Q: What does vdW-DF-cx give for L10 NiCu?
A: The V/N is 10.9 Å³ per atom.

Q: What does PET-OMat-S (machine-learned potential) give for cubic zinc oxide (ZnO) (F-43m, No. 216)?
A: The V/N is 12.4 Å³ per atom.
Experimentally, ZnO (P63mc) has a volume of 11.90 Å³/atom (293 K, diffraction).

Task: estimate the PET-OMat-S (machine-learned potential) result for cubic silver sulfide (Ag2S) (Pn-3m, No. 224).
Answer: V/N 26.9 Å³ per atom
As measured, Ag2S (P21/c) has a volume of 18.90 Å³/atom (diffraction).

Task: estimate the LDA result for tetragonal Zr2Ni (I4/mcm, No. 140) (+2.4% strain applied along the [100] axis).
Answer: V/N 17.3 Å³ per atom
As measured, unstrained Zr2Ni (I4/mcm) has a volume of 18.47 Å³/atom (diffraction).

Q: What does r2SCAN give for hexagonal Ta2MoN3 (P-6m2, No. 187)?
A: The V/N is 10.6 Å³ per atom.

Task: estimate the PET-OMat-S (machine-learned potential) result for B32 LiZn.
Answer: V/N 14.6 Å³ per atom
Measurements on LiZn (Fd-3m) find a volume of 15.14 Å³/atom (diffraction).

Task: estimate the LAK result for cubic perovskite potassium tantalate.
Answer: V/N 12.9 Å³ per atom
As measured, KTaO3 (Pm-3m) has a volume of 12.69 Å³/atom (298 K, diffraction).

Task: estimate the optB88-vdW result for NaInSe2 (R-3m).
Answer: V/N 24.9 Å³ per atom
As measured, it has a volume of 23.79 Å³/atom (diffraction).

Q: What does PBEsol give for cubic ZrCu2Zn (Fm-3m, No. 225)?
A: The V/N is 14.4 Å³ per atom.
In experiments on it, the volume is 14.75 Å³/atom (diffraction).

Q: What does MACE-MPA-0 (machine-learned potential) give for rocksalt silver chloride (starting from the halite prototype)?
A: The V/N is 22.3 Å³ per atom.
Measurements on AgCl (Fm-3m) find a volume of 21.33 Å³/atom (diffraction).

Q: What does PBEsol give for Heusler YPd2In?
A: The V/N is 18.7 Å³ per atom.

Task: estimate the PBEsol result for orthorhombic gold(I) bromide (AuBr) (Cmcm, No. 63).
Answer: V/N 21.9 Å³ per atom
Experimentally, AuBr (I41/amd) has a volume of 27.85 Å³/atom (diffraction).

Q: What does r2SCAN give for Mg2FeBr6 (Fm-3m)?
A: The V/N is 27.0 Å³ per atom.

Q: What does PBE give for cubic boron arsenide (F-43m, No. 216) (under an applied pressure of 12 GPa)?
A: The V/N is 12.9 Å³ per atom.
In experiments on BAs (F-43m) at ambient pressure, the volume is 13.63 Å³/atom (diffraction).

Q: What does BLYP give for half-Heusler YNiSb?
A: The V/N is 22.6 Å³ per atom.
When it is measured, the volume is 20.96 Å³/atom (diffraction).

Task: estimate the EAM (force field) result for WMo3 (P2/m).
Answer: V/N 15.8 Å³ per atom